Calculated properties

Q: What does PW91 give for fluorite-type SrCl2 (Fm-3m)?
A: The GH is 13.93 GPa, the E_Hill is 37.06 GPa, the C11 is 68.74 GPa, the C12 is 20.21 GPa and the C44 is 9.44 GPa.
In the lab, it shows a shear modulus of 16.1 GPa (fluorite), a C11 of 68 GPa (fluorite, single crystal, 300 K, ultrasonic), a C12 of 16.4 GPa (195 K, ultrasonic pulse echo) and a C44 of 9.72 GPa (195 K, ultrasonic pulse echo).

Q: What does MACE-MPA-0 (machine-learned potential) give for Ni5Ge2Si3 (C2/m)?
A: The GH is 37.41 GPa and the E_Hill is 102.7 GPa.

Q: What does MACE-MPA-0+D3(BJ) (machine-learned potential) give for Sn2LaTaO6 (C2/m, monoclinic)?
A: The GH is 38.35 GPa, the E_Hill is 100.9 GPa, the isotropic Poisson ratio (VRH) is 0.316, the longitudinal wave speed cL in a polycrystal is 4.506 km/s, the transverse sound velocity vt of the polycrystalline aggregate is 2.337 km/s and the elastic Debye temperature θD is 312.7 K.

Q: What does PET-OMat-S (machine-learned potential) give for CrMnB8 (P2/m, monoclinic)?
A: The GH is 231.4 GPa and the E_Hill is 536.0 GPa.

Q: What does PET-MAD-S 1.6 (machine-learned potential) give for LiPdAl2 (Fm-3m, cubic) (at a pressure of 5 GPa)?
A: The GH is 66.31 GPa, the E_Hill is 167.8 GPa, the C11 is 153.3 GPa, the C12 is 102.2 GPa, the C44 is 122.8 GPa and the isotropic Poisson ratio (VRH) is 0.265.

Task: estimate the PBEsol result for cubic Laves phase LaAl2 (Fd-3m, cubic).
Answer: GH 48.32 GPa, E_Hill 118.3 GPa, C11 145.9 GPa, C12 34.42 GPa, C44 43.92 GPa and isotropic Poisson ratio (VRH) 0.225
Measurements on it find a C11 of 144 GPa.

Task: estimate the PET-OMat-S (machine-learned potential) result for HfTi2NiSi4 (Pm, monoclinic).
Answer: GH 58.70 GPa and E_Hill 155.1 GPa

Task: estimate the Stillinger-Weber (force field) result for Hg2Zn2S3Se (P3m1).
Answer: GH 29.19 GPa, E_Hill 77.57 GPa, C11 114.2 GPa, C12 57.00 GPa, C13 52.85 GPa and C33 126.2 GPa

Q: What does PBE give for ScCu2InO4 (P-3m1, trigonal)?
A: The GH is 41.41 GPa, the E_Hill is 112.1 GPa, the C11 is 182.4 GPa, the C12 is 67.45 GPa and the C13 is 94.76 GPa.

Q: What does MACE-MPA-0 (machine-learned potential) give for Sc2InGaO6 (R3)?
A: The GH is 72.60 GPa, the E_Hill is 190.2 GPa, the C11 is 281.7 GPa, the C12 is 138.5 GPa, the C13 is 104.0 GPa and the C33 is 249.8 GPa.

Task: estimate the PBEsol result for Ag2HgSnSe4 (I-42m, tetragonal).
Answer: GH 13.26 GPa, E_Hill 36.74 GPa, C11 63.33 GPa, C12 48.55 GPa, C13 48.74 GPa and C33 63.85 GPa

Task: estimate the PET-MAD-S 1.6 (machine-learned potential) result for CdAlS2F (P4/mmm) (on the lattice of PbAlS2F).
Answer: GH 40.12 GPa, E_Hill 100.0 GPa, C11 116.7 GPa, C12 77.43 GPa, C13 11.08 GPa and C33 160.9 GPa

Q: What does PBEsol give for rutile SnO2 (P42/mnm) (started as Imma)?
A: The GH is 88.33 GPa, the E_Hill is 230.7 GPa, the C11 is 234.9 GPa, the C12 is 168.6 GPa, the C13 is 149.8 GPa and the C33 is 415.4 GPa.
In experiments on SnO2 (P42/mnm), the shear modulus is 101.7 GPa, the Young's modulus is 262 GPa (single crystal, Voigt-Reuss-Hill average of ultrasonic elastic constants), the C11 is 262 GPa (single crystal, ultrasonic pulse superposition), the C12 is 177.2 GPa (cassiterite (rutile structure), 298 K), the C13 is 155.5 GPa (cassiterite (rutile structure), 298 K) and the C33 is 449 GPa (single crystal, ultrasonic pulse superposition).

Q: What does rev-vdW-DF2 give for rocksalt NaH?
A: The GH is 20.62 GPa, the E_Hill is 47.72 GPa, the C11 is 45.87 GPa, the C12 is 11.86 GPa and the C44 is 23.45 GPa.

Task: estimate the PET-MAD-S 1.6+D3(BJ) (machine-learned potential) result for NaSbF4 (R-3m, rhombohedral).
Answer: GH 29.92 GPa, E_Hill 76.82 GPa, C11 119.3 GPa, C12 53.05 GPa, C13 34.35 GPa and C33 73.70 GPa

Task: estimate the MACE-MPA-0 (machine-learned potential) result for Sn5Si3 (P3m1, trigonal).
Answer: GH 16.56 GPa, E_Hill 45.03 GPa, C11 73.50 GPa, C12 42.70 GPa, C13 39.34 GPa and C33 91.56 GPa

Q: What does PET-OMat-S (machine-learned potential) give for CSi5 (Imm2)?
A: The GH is 74.01 GPa and the E_Hill is 181.3 GPa.

Task: estimate the PBE+D3 result for defect chalcopyrite CdGa2Te4.
Answer: GH 15.73 GPa, E_Hill 39.84 GPa, C11 41.32 GPa, C12 17.38 GPa and C13 24.07 GPa

Q: What does optB88-vdW give for BiSbSTe2 (R3m)?
A: The GH is 18.15 GPa, the E_Hill is 45.33 GPa, the C11 is 74.79 GPa, the C12 is 19.45 GPa and the C13 is 18.39 GPa.

Task: estimate the MACE-MPA-0 (machine-learned potential) result for RuPt2NiSi4 (Pm, monoclinic).
Answer: GH 80.26 GPa, E_Hill 211.0 GPa, isotropic Poisson ratio (VRH) 0.314, longitudinal wave speed cL in a polycrystal 5.531 km/s, transverse sound velocity vt of the polycrystalline aggregate 2.878 km/s and elastic Debye temperature θD 396.1 K

Q: What does PET-MAD-S 1.6+D3(BJ) (machine-learned potential) give for GaAl3As3Bi (R3m, rhombohedral)?
A: The GH is 34.32 GPa, the E_Hill is 86.80 GPa, the C11 is 110.7 GPa, the C12 is 39.23 GPa, the C13 is 31.22 GPa and the C33 is 129.0 GPa.

Q: What does MACE-MPA-0 (machine-learned potential) give for HfZrGe2O8 (I-4, tetragonal)?
A: The GH is 90.44 GPa, the E_Hill is 237.3 GPa, the C11 is 388.6 GPa, the C12 is 148.1 GPa, the C13 is 135.1 GPa and the C33 is 297.2 GPa.

Q: What does MACE-MPA-0 (machine-learned potential) give for WGeSn (C2/m)?
A: The GH is 81.16 GPa, the E_Hill is 209.3 GPa, the isotropic Poisson ratio (VRH) is 0.289, the longitudinal wave speed cL in a polycrystal is 4.763 km/s, the transverse sound velocity vt of the polycrystalline aggregate is 2.594 km/s and the elastic Debye temperature θD is 333.6 K.

Task: estimate the LDA result for Na2TaNbO6 (R3).
Answer: GH 75.44 GPa, E_Hill 193.1 GPa, C11 263.3 GPa, C12 86.57 GPa and C13 95.15 GPa